DFT results

[SCAN] LuNi2Si2 (I4/mmm): density of states within about 0.2 eV of the Fermi energy = 0.591 states/eV per atom
[DFT-PBEsol] HfGeSiN4 (Pm): CBM effective mass = 0.49 m_e
[bond-order (force field)] CdZnTe2 (P3m1), +1.5% biaxial strain in the (0001) plane (remark: without LO-TO splitting): highest Γ-point phonon frequency = 222 cm⁻¹
[DFT-PBE] BaSrZr2O6 (Amm2), under uniaxial strain of +1.5% in the [010] direction (remark: doubtful: differences from other cells or methods may come from unequal k-meshes, smearings or other settings): CBM effective mass = 0.54 m_e
[DFT-r2SCAN] Sr3Zr2SnO9 (P4/mmm): cell volume per atom = 14.0 Å³/atom
[DFT-PBEsol] B4N3P (P3m1): density of states within about 0.4 eV of the Fermi energy = 0.062 states/eV per atom
[MACE-MPA-0 (machine-learned potential)] GeSi3 (P-4m2), under biaxial strain of +3% in the (100) plane, other dimensions fixed: lowest zone-center optical phonon frequency (negative if imaginary) = 140.4 cm⁻¹
[MACE-MPA-0 (machine-learned potential)] cubic SrF2: cell volume per atom = 17.0 Å³/atom [experiment: volume = 15.54 Å³/atom (diffraction)]
[DFT-r2SCAN] Mg4TiSiO8 (F-43m): theoretical minimum vertical band gap = 5.200 eV
[DFT-PBEsol] V3Se4 (C2/m), moments aligned ferromagnetically: density of states within about 0.4 eV of the Fermi energy = 0.629 states/eV per atom, spin polarisation near the Fermi level = 15.27 %, largest on-site spin moment = 1.650 μ_B
[DFT-PBEsol] cubic TiC, under an applied pressure of 2 GPa: density of states within about 0.2 eV of the Fermi energy = 0.152 states/eV per atom, mean Fermi velocity ⟨vF⟩ = 5.615 10⁵ m/s
[PET-MAD-S 1.6 (machine-learned potential)] smithsonite (ZnCO3) (R-3c), +1.5% uniaxial strain along [1-100]: cell volume per atom = 9.4 Å³/atom [experiment: unstrained ZnCO3 (R-3c): volume = 9.39 Å³/atom (diffraction)]
[CHGNet 0.3.0 (machine-learned potential)] CuPt-ordered InGaSb2 (R3m): lowest zone-center optical phonon frequency (negative if imaginary) = 25.36 cm⁻¹
[DFT-PBEsol] WN (P63mc): cell volume per atom = 11.6 Å³/atom [experiment: WN (P-6m2): volume = 10.23 Å³/atom (diffraction)]
[r2SCAN+rVV10] GdRu2Ge2 (I4/mmm), +0.5% biaxial strain in the (001) plane: magnetic moment = 1.44 μ_B/atom [experiment: unstrained GdRu2Ge2 (I4/mmm): saturation moment per atom = 1.4 μB (in a saturating field, 2 K, vibrating-sample magnetometry)]
[DFT-r2SCAN] BaMgF2I2 (Cm) (remark: doubtful): hole conductivity effective mass (directional harmonic mean) = 1.032 m_e